DFT results

We ran GGA-PBE on TiSi2O6 (C222, orthorhombic) (C222 order with 33% unlike pairs) (remark: doubtful: it includes the strain energy of another functional's geometry) and found that its ΔHf is -2.75 eV atom⁻¹.
When TaGe2 (tantalum germanide) (Fddd, orthorhombic) is calculated with GGA-PBEsol, the ΔHf is -0.28 eV atom⁻¹.
When ordered LiTa0.5Nb0.5O3 (R-3, rhombohedral) is calculated with LDA (remark: doubtful: it includes the strain energy of another functional's geometry), the ΔHf is -2.93 eV atom⁻¹.
When Ag2FeSi2O6 (Fdd2, orthorhombic) is calculated with PBE+U, the ΔHf is -2.10 eV atom⁻¹.
When HfSnS4 (P3m1) is calculated with PET-OMat-S+D3(BJ) (machine-learned potential), the ΔHf is -1.12 eV atom⁻¹.
We ran vdW-DF on AgSbS2 (R3m, rhombohedral) and found that its ΔHf is -0.25 eV atom⁻¹. Experiment gives AgSbS2 (phase not stated) a formation enthalpy of -103 kJ/mol (298 K, EMF).
We ran GGA-PBE on corundum (Al2O3) and found that its ΔHf is -2.97 eV atom⁻¹. In the lab, it shows a formation enthalpy of -1670 kJ/mol, or -3.462 eV/atom (corundum, 293 K).
When ordered EuTe0.5Se0.5 (R-3m, rhombohedral) is calculated with SevenNet-0 (machine-learned potential), the ΔHf is -1.87 eV atom⁻¹.
We ran PBE+D3(BJ) on CuZn2O3 (copper zinc oxide) (P6_3mc, hexagonal) (remark: doubtful: it includes the strain energy of another functional's geometry) and found that its ΔHf is -1.04 eV atom⁻¹.
When zinc-blende CrSb is calculated with r²SCAN (remark: doubtful: it includes the strain energy of another functional's geometry), the ΔHf is 0.35 eV atom⁻¹. In experiments on CrSb (P63/mmc), the formation enthalpy is -5.999 kJ/mol (powder, 298 K, high-temperature direct synthesis calorimetry).
When PbGe3 (lead germanide) (P-4m2, tetragonal) is calculated with WC, the ΔHf is 0.18 eV atom⁻¹.
When ordered In0.875Ga0.125 (Cmmm, orthorhombic) is calculated with GGA-PBE, the ΔHf is 0.01 eV atom⁻¹.